Computed values

- cubic perovskite barium titanate: SCAN volume 12.8 Å³ per atom [observed: volume = 12.86 Å³/atom (diffraction)]
- silver zinc tin sulfide [I-42m], biaxially strained by +0.75% in the (110) plane: optB88-vdW volume 24.1 Å³ per atom
- LiSbTe2 [P-3m1], uniaxially strained by -1% along [0001]: r²SCAN volume 28.5 Å³ per atom
- LuYOsMg [F-43m], uniaxially strained by -0.8% along [110]: PET-OMat-S (machine-learned potential) energy relative to the unstrained cell 0.334 meV/atom, uniaxial stress, positive in tension -0.617 GPa
- In2GaPAs2 [Cm], uniaxially strained by -1% along [001]: MACE-MPA-0 (machine-learned potential) energy relative to the unstrained cell 0.609 meV/atom, uniaxial stress, positive in tension -0.737 GPa
- Nb2VRe [P2/m], under uniaxial strain of +2% in the [010] direction, other dimensions fixed: r2SCAN+rVV10 density of states within about 0.2 eV of the Fermi level 0.778 states/eV per atom, mean Fermi velocity 4.852 10⁵ m/s
- Sr2HfZrO6 [Pmm2]: MACE-MPA-0 (machine-learned potential) bulk modulus 142 GPa
- dimolybdenum nitride [I41/amd], biaxially strained by +1.5% in the (001) plane: GGA-PBEsol strain normal to the (001) plane -1.662 %
- Cd2SSe [P-4m2], uniaxially strained by +1% along [100]: PBEsol+D3 energy relative to the unstrained cell 0.358 meV/atom, uniaxial stress, positive in tension 0.439 GPa
- InB5N6 [P-62m], at p = 2 GPa: rev-vdW-DF2 (remark: doubtful) hole mass (harmonic mean over directions) 0.749 m_e
- NaInTe2 [I4/mcm], at 0.5 GPa: PBEsol+D3(BJ) mean electron mass 0.23 electron masses
- Hg5Se2Te3 [R3m]: Stillinger-Weber (force field) volume 31.4 Å³ per atom
- ferroelectric lithium tantalate, biaxially strained by +1.2% in the (0001) plane: GGA-PBE energy relative to the unstrained cell 1.864 meV/atom, mean in-plane stress, positive in tension 2.589 GPa
- Ti2CSi [Pmmn], at p = 3 GPa: GGA-PBEsol density of states within about 0.2 eV of the Fermi level 0.376 states/eV per atom
- IrPtAl2 [P4/mmm]: r²SCAN density of states within about 0.2 eV of the Fermi level 0.230 states/eV per atom, mean Fermi velocity 8.747 10⁵ m/s
- fluorite calcium fluoride, applied [001]–[110] shear of +6.75%: r²SCAN (remark: doubtful) hole mass (harmonic mean over directions) 1.997 m_e
- SbAlN2 [Pmc21]: HSE06@PBE theoretical smallest direct gap 1.856 eV
- NaTiNBr [R3m], biaxially strained by -1.5% in the (0001) plane: GGA-PBEsol volume 15.5 Å³ per atom
- GeSi2O6 [C222]: GGA-PBE longest distance from Ge to its first shell of neighbours 1.744 Å
- Co5Rh [Pmm2], on the lattice of Ru5Rh: GGA-PBE net moment 1.62 μB per atom
- beta-Si3N4 [P63/m], +3.6% uniaxial strain along [11-20]: GGA-PBEsol lattice constant c 2.900 Å, density 3.126 g/cm³, mean distance to the nearest neighbour 1.742 Å, shortest distance from N to its first shell of neighbours 1.736 Å, longest distance from N to its first shell of neighbours 1.763 Å, mean transverse strain -0.968 % [observed: unstrained Si3N4 (β, P63/m): a = 7.595, c = 2.902 Å (X-ray diffraction), density = 3.187 g/cm³ (calculated from lattice constants)]
- alpha-cesium chloride: r2SCAN+D3(BJ) shear modulus (Hill average) 12.52 GPa, Young's modulus (Hill average) 31.13 GPa, elastic constant C11 39.41 GPa, elastic constant C12 10.54 GPa, elastic constant C44 11.39 GPa [observed: shear modulus = 10 GPa (cubic, 293 K, polycrystal average from single-crystal data), Young's modulus = 25.17 GPa (CsCl structure, polycrystal, 298 K, Voigt-Reuss-Hill average of single-crystal constants, from single-crystal elastic constants), C11 = 36.4 GPa (cesium chloride), C12 = 8.82 GPa (CsCl type, single crystal, 298 K), C44 = 8.07 GPa (cubic, single crystal, 298 K)]
- antimony telluride [R-3m], (0001) plane strained biaxially by +1%, remaining dimensions unchanged: PBE+D3(BJ) lowest optical phonon at the zone centre (negative if imaginary) 50.44 cm⁻¹
- Zr2PO [R-3m], at p = 7.5 GPa: revPBE (remark: doubtful: the average over energy may be far from the value at the Fermi level itself, and can even change the other way) density of states within about 0.2 eV of the Fermi level 0.536 states/eV per atom